{"compound": "manganese(II) sulfide (001)", "space_group": "Fm-3m", "system": "9.9-Å-thick slab", "method": "LDA (VWN)", "remark": "not the ground state", "net moment [μB per atom]": 2.05}
{"compound": "beta-zirconium nitride iodide", "system": "sheet, 1-layer-thick film", "method": "optB88-vdW", "hole mass (harmonic mean over directions) [m_e]": 0.505}
{"compound": "ordered Al0.5Ga0.5P0.25As0.5Sb0.25", "space_group": "P2", "method": "DFT-PBEsol", "longitudinal speed of sound in a polycrystal [km/s]": 5.241, "transverse speed of sound in a polycrystal [km/s]": 2.986, "elastic Debye temperature [K]": 344.7, "energy of mixing from Ga4PAs2Sb and Al4PAs2Sb in the P-42m structure [meV/atom]": 3.297}
{"compound": "cubic perovskite LAO", "method": "DFT (r2SCAN)", "remark": "doubtful", "hole mass (harmonic mean over directions) [m_e]": 0.908}
{"compound": "TiNbCo4", "space_group": "F-43m", "system": "neutral Ti vacancy, 24-atom cell", "method": "DFT-PBE", "density of states within about 0.4 eV of the Fermi level [states/eV per atom]": 1.485, "spin polarisation near the Fermi level [%]": -7.92, "largest spin moment on one atom [μB]": 0.469}
{"compound": "Pt2GeSi", "space_group": "P21/c", "system": "(001) surface, 3.7 Å film", "method": "DFT (LDA)", "remark": "doubtful: it includes the strain energy of another functional's geometry", "surface energy [J/m²]": 1.22}
{"compound": "ordered Sn0.25Si0.25Ge0.5", "space_group": "I2_12_12_1", "method": "DFT-PBE", "remark": "doubtful: it includes the strain energy of another functional's geometry", "energy of mixing from SiGe3 and Sn3Si in the P-4m2 structure [meV/atom]": 18.80}
{"compound": "WSTe", "system": "neutral S vacancy (V_S) in a sheet, supercell of 36 atoms", "method": "DFT (r2SCAN)", "height between the outermost atoms [Å]": 3.474, "mean outward shift of the defect site's first shell of neighbours [Å]": -0.033, "largest shift of a host atom [Å]": 0.092}
{"compound": "lautite (CuAsS)", "space_group": "Pnma", "system": "neutral As self-interstitial (As_i), supercell of 24 atoms", "method": "DFT-PBEsol", "remark": "doubtful", "density of states within about 0.4 eV of the Fermi level [states/eV per atom]": 0.198}
{"compound": "LuYO3", "space_group": "C2/m", "method": "MACE-MPA-0+D3(BJ) (machine-learned potential)", "elastic Debye temperature [K]": 381.1}
{"compound": "PtSeTe (11-20)", "space_group": "P3m1", "system": "9.8-Å-thick slab", "method": "DFT-PBEsol", "mean distance to the nearest neighbour [Å]": 2.499, "distance between the film's outermost nuclei [Å]": 7.554, "shortest distance between two atoms [Å]": 2.419}
{"compound": "ordered TaW0.5Mo0.5Si4 (010)", "space_group": "Cmm2", "system": "12.0-Å-thick slab", "method": "DFT-PBEsol", "work function [eV]": 4.33}
{"compound": "MoGe", "space_group": "P213", "method": "DFT-PBEsol", "lattice constant a [Å]": 4.943, "density [g/cm³]": 9.274, "mean distance to the nearest neighbour [Å]": 2.484, "shortest distance between two atoms [Å]": 2.484}
{"compound": "Ga4Al2P5As", "space_group": "Pmm2", "system": "neutral Ga-on-P antisite defect (Ga_P) (site 2 of 5), 48 atoms per supercell, pure elements as reference", "method": "DFT (r2SCAN)", "remark": "doubtful: it includes the strain energy of another functional's geometry", "defect formation energy [eV]": 2.86}
{"compound": "Sc5Al2N7", "space_group": "R-3m", "method": "DFT-PBE", "lattice constant a [Å]": 3.116, "lattice constant c [Å]": 53.09}
{"compound": "ordered Hf0.75Zr0.25N", "space_group": "P4/mmm", "system": "Mo on the Zr site (Mo_Zr), on 1 of 4 sublattice sites", "method": "DFT-PBE", "substitution energy [eV]": 2.98}
{"compound": "TiNbAl4 (010)", "space_group": "Amm2", "system": "3.9-Å-thick slab", "method": "DFT-PBE", "surface energy [J/m²]": 1.92}
{"compound": "BaSnGe2", "space_group": "Cmcm", "method": "DFT-PBE", "remark": "doubtful", "density of states at the Fermi level [states/eV per atom]": 0.348}
{"compound": "Ca2P (11-20)", "space_group": "R-3m", "system": "14.6-Å-thick slab", "method": "DFT (r2SCAN)", "work function [eV]": 2.92}
{"compound": "YNbO4", "space_group": "Imm2", "system": "(010) surface, 6.6 Å film", "method": "DFT (r2SCAN)", "mean distance to the nearest neighbour [Å]": 1.931, "distance between the film's outermost nuclei [Å]": 5.354, "shortest distance between two atoms [Å]": 1.712}
{"compound": "L12 Ag3Au", "space_group": "Pm-3m", "method": "DFT-PBE", "density of states within about 0.4 eV of the Fermi level [states/eV per atom]": 0.281, "shear modulus (Hill average) [GPa]": 28.18, "Young's modulus (Hill average) [GPa]": 77.45, "energy of mixing from Ag and Au in the Fm-3m structure [meV/atom]": -45.25}
{"compound": "3R-molybdenum disulphide", "space_group": "R3m", "system": "sheet, 2L", "method": "r2SCAN+rVV10", "remark": "doubtful", "electron affinity [eV]": 4.24, "experimental value": "MoS2 (P63/mmc): electron affinity 4 eV"}
{"compound": "platinum disulfide", "space_group": "P-3m1", "system": "sheet, 3L", "method": "DFT-PBEsol", "computed band gap [eV]": 0.53, "experimental value": "PtS2 (1T layered, P-3m1): band gap 1.03 eV (few layers, film, 3.8 nm, 77 K, STS)"}
{"compound": "ordered InTe0.5Se0.5", "space_group": "R3m", "method": "r2SCAN+D3(BJ)", "remark": "without LO-TO splitting", "top optical phonon [cm⁻¹]": 214}